## PtNiSi$_{2}$ (platinum nickel silicide) (Pm, monoclinic)
GGA-PBEsol results
E$_{f}$: -0.66 eV/atom

## Pd-Au compound PdAu$_{4}$ (C2/m, monoclinic), (001) surface plane, 18.0 Å film
GGA-PBEsol results
nearest-neighbor distance averaged over all atoms: 2.793 Å
vertical distance between the film's topmost and bottommost nuclei: 16.52 Å
minimum atomic pair distance r$_{min}$: 2.758 Å

## monoclinic GeBiSbTe₄ (Cm, no. 8), freestanding sheet, 2 ML
rev-vdW-DF2 results
remark: doubtful
WF: 5.39 eV

## Ni-Al compound NiAl$_{2}$ (I4/mmm, tetragonal), neutral carbon interstitial (C$_{i}$), 27-atom cell, Ni-rich
DFT-LDA results
remark: doubtful: it includes the strain energy of another functional's geometry
E$_{f}$: 3.33 eV

## HfTiO4 (I41/a)
GGA-PBE results
calculated band gap: 3.26 eV
experimental value: HfTiO4 (orthorhombic, Pbcn): optical gap 3.42 eV (film, annealed, indirect allowed transition, XPS Hf:Ti 0.38:0.62, optical absorption)

## InGaNSb (P3m1, trigonal), (11$\bar{2}$0) surface plane, 7.7 Å film
DFT-LDA results
remark: doubtful: it includes the strain energy of another functional's geometry
surface formation energy: 0.31 J/m^2

## ScAlO3 (R3c)
GGA-PBEsol results
K$_{0}$: 191 GPa
experimental value: ScAlO3 (orthorhombic perovskite, Pnma): bulk modulus 232 GPa (298 K)

## Pb$_{2}$SnS$_{2}$Se (P3m1, trigonal), (11$\bar{2}$0) surface plane, 6.4 Å film
GGA-PBE results
electron affinity: 3.84 eV

## C54 TiGe$_{2}$ (Fddd, orthorhombic), (001) surface plane, 4.4 Å film
GGA-PBEsol results
N(E) within ~0.2 eV of E$_{F}$: 0.690 states/eV per atom

## GeSi$_{5}$ (P3m1, trigonal)
GGA-PBEsol results
lattice parameter a: 3.875 Å
lattice constant c: 9.481 Å
ρ: 2.869 g/cm³
nearest-neighbor distance averaged over all atoms: 2.361 Å
closest contact distance among atoms other than hydrogen: 2.350 Å

## Ca-Ag compound CaAg (Cmcm, orthorhombic), (100) surface plane, 8.2 Å film
r2SCAN+rVV10 results
WF: 2.96 eV

## orthorhombic CrVO4 (Cmcm)
DFT-LDA results
remark: doubtful: the gap is so narrow that the bands may be crossed or inverted
calculated band gap: 0.05 eV
experimental value: band gap 2.62 eV (orthorhombic CrVO4-type (phase III), powder, 300 K, optical absorption)

## Na2CdPb (F-43m), (110) surface, 5.3 Å film
GGA-PBE results
nearest-neighbor distance averaged over all atoms: 3.113 Å
vertical distance between the film's topmost and bottommost nuclei: 3.357 Å
minimum atomic pair distance r$_{min}$: 2.999 Å

## Ba4Se3S (Pm-3m)
PET-OMat-S (machine-learned potential) results
K$_{0}$: 37 GPa

## sinoite (Si$_{2}$N$_{2}$O), (010) surface plane, 11.1 Å film
PBE0@PBE results
calculated band gap: 5.28 eV

## ordered Zr$_{0.25}$Ti$_{0.75}$Si (Pm, monoclinic)
GGA-PBE results
N(E) within ~0.4 eV of E$_{F}$: 0.413 states/eV per atom

## Bi2O2Se (I4/mmm), (101) surface, 7.4 Å film
PW91 results
calculated band gap: 1.70 eV

## LuFeGaO$_{4}$ (lutetium iron gallium oxide) (R3m, rhombohedral), neutral antisite gallium on the lutetium sublattice (GaLu), 28-atom cell
GGA-PBE results
average nearest-neighbor outward relaxation at the defect site: -0.129 Å
largest host-atom relaxation distance: 0.228 Å

## Pd-Sn compound PdSn, (100)-oriented slab, about 9 Å thick
PW91 results
WF: 4.32 eV

## LiScBi$_{2}$O$_{7}$ (lithium scandium bismuth oxide) (C2, monoclinic), nitrogen substituting for oxygen (NO) (site 3 of 4), 7.14% N
GGA-PBE results
total magnetic moment per cell: 1 μ_B
max. atomic spin moment m$_{s}$: 0.672 μ_B

## TaNb (Cmmm), (010) surface, 18.6 Å film
GGA-PBEsol results
surface formation energy: 2.44 J/m^2

## TaNbWVO$_{8}$ (Pm, monoclinic)
SevenNet-l3i5 (machine-learned potential) results
remark: doubtful: it relaxed to a cell whose proportions differ from the given one's by over 8%
highest zone-center phonon frequency of the computed cell: 724.2 cm⁻¹
energy of mixing ΔE$_{mix}$ (reference states: Nb$_{2}$WVO$_{8}$ and Ta$_{2}$WVO$_{8}$, both in space group P2/m): -0.316 meV/atom

## ScCu$_{2}$N$_{2}$Cl (P$\bar{6}$m2, hexagonal), (11$\bar{2}$0) surface plane, 7.9 Å film
r²SCAN results
WF: 4.75 eV

## Sn$_{2}$GeSe$_{6}$ (P$\bar{3}$1m, trigonal), two-dimensional structure, 3 layers
LAK results
ionization potential (IP): 6.15 eV